Q: What does GGA-PBEsol give for the (31-1) surface of U2Cr2C3 (C2/m) (no spin)?
A: The workfunction is 3.5 eV.

Task: estimate the r²SCAN result for MgCd2ZnSb4 (P2_1, monoclinic) (temperature: 600, carriers: electrons, doping: 19).
Answer: ratio of the maximum n-type power factor along the best axis to the worst-axis power factor at the same carrier concentration (AMSET, 600 K) 1.6, maximum figure of merit zT under electron doping at 600 K using an assumed lattice thermal conductivity 1.69, deformation potential Ξ of the conduction band 1.9 eV, high-frequency dielectric constant used as input to AMSET 18.5, low-frequency dielectric constant used as input to AMSET 26.1 and effective polar optical phonon energy 14 meV

Task: estimate the r²SCAN result for beryllium silicate (I-42d, tetragonal).
Answer: volume 8 Å3/atom
Experiment gives Be2SiO4 (R-3) a volume of 8.75 Å³/atom (298 K, diffraction).

Q: What does r²SCAN give for Co3BeSi4 (R-3m)?
A: The ω_ln is 27.3 meV, the clean-limit London penetration depth (r2SCAN) is 48 nm, the intrinsic coherence length ξ_0 from r²SCAN is 2097 nm and the λ_ep⟨(ħω)²⟩ with the r²SCAN functional is 400 meV².

Q: What does r2SCAN+rVV10 give for Sc2CuZn (Fm-3m, cubic)?
A: The modulus of elasticity in shear is 48 GPa and the modulus of elasticity is 123 GPa.

Task: estimate the Boltzmann equation in PET-MAD, on a structure that the potential relaxed and DFT didn't result for NbMo5Ge5As7 (Cm, monoclinic) (temperature: 300).
Answer: relative coherence contribution to the lattice thermal conductivity at 300 K (BTE, machine-learned potential) 3.08 %, 4ph share of the total scattering rate of heat-carrying phonons at 300 K (phonon BTE with an ML potential) 3.6 %, phonon mean-free-path at a normalised accumulated thermal conductivity of 0.5 at 300 K (Peierls–Boltzmann equation, ML interatomic potential) 57.1 nm, MLIP lattice thermal conductivity in the a direction at 300 K from the phonon BTE 9.38 W/(m K), κ_ph,b (300 K, MLIP + BTE) 8.78 W/(m K) and MLIP-based BTE lattice thermal conductivity along c at 300 K 10.00 W/(m K)

Task: estimate the r²SCAN result for the (10-14) surface of LaCu2BS4 (P3121).
Answer: specific surface energy 0.7 J m⁻²

Task: estimate the r2SCAN+rVV10 result for the (10-14) surface of TlBiTe2 (R-3m).
Answer: specific surface energy 0.3 J m⁻²